First-principles data

B27-titanium monoboride, F atom occupying a B lattice site, sublattice concentration 1/16 by DFT-r2SCAN -> lattice parameter along the a axis 6.069 Å, unit-cell parameter b 3.063 Å, lattice parameter c 4.604 Å, average distance from the impurity site to the 2 nearest atoms 2.065 Å, change in average atomic volume 1.003 %
FeAl6Ge2 [P31m], As atom occupying a Ge lattice site, sublattice concentration 1/12 by DFT-r2SCAN -> lattice parameter along the a axis 6.707 Å, lattice parameter c 3.645 Å, average distance from the impurity site to the 9 nearest atoms 2.776 Å, change in average atomic volume 0.050 %
magnesium metagermanate ilmenite, Nb atom occupying a Ge lattice site, sublattice concentration 1/8 by DFT-r2SCAN -> lattice parameter along the a axis 4.997 Å, lattice parameter c 13.74 Å, average distance from the impurity site to the 6 nearest atoms 2.041 Å, change in average atomic volume 2.177 %
NbCrGaC [P63mc], Se substituting for C, 1 in 8 by DFT-r2SCAN -> lattice parameter along the a axis 3.096 Å, lattice parameter c 12.74 Å, average distance from the impurity site to the 6 nearest atoms 2.418 Å, change in average atomic volume 3.738 %
CuMnVO4 [Cmcm], Ti atom occupying a vanadium lattice site, sublattice concentration 1/4 by DFT-r2SCAN (remark: not the ground state) -> lattice parameter along the a axis 5.810 Å, unit-cell parameter b 8.604 Å, lattice parameter c 6.379 Å, average distance from the impurity site to the 4 nearest atoms 1.834 Å, change in average atomic volume -0.372 %
YPdTl [P31m] by DFT-r2SCAN -> lattice parameter along the a axis 7.792 Å, lattice parameter c 3.791 Å
CsGdS2 [P63/mmc], P atom occupying a S lattice site, sublattice concentration 1/16 by DFT-PBEsol -> lattice parameter along the a axis 4.075 Å, lattice parameter c 15.89 Å, change in average atomic volume 0.262 %
ivsite (Na3HS2O8) by DFT-HSE06 -> lattice parameter along the a axis 8.705 Å, unit-cell parameter b 9.686 Å, lattice parameter c 9.199 Å, interaxial angle β in the conventional cell 108.6 degrees; vs lab value: a = 8.648, b = 9.648, c = 9.143 Å (X-ray diffraction, on the paper's own axes)